Simulation summary

[r2SCAN] α-cristobalite SiO2 (P4_12_12, #92): elastic stiffness coefficient c44 = 75.30 GPa; vs measured: C44 = 67.2 GPa (Brillouin scattering)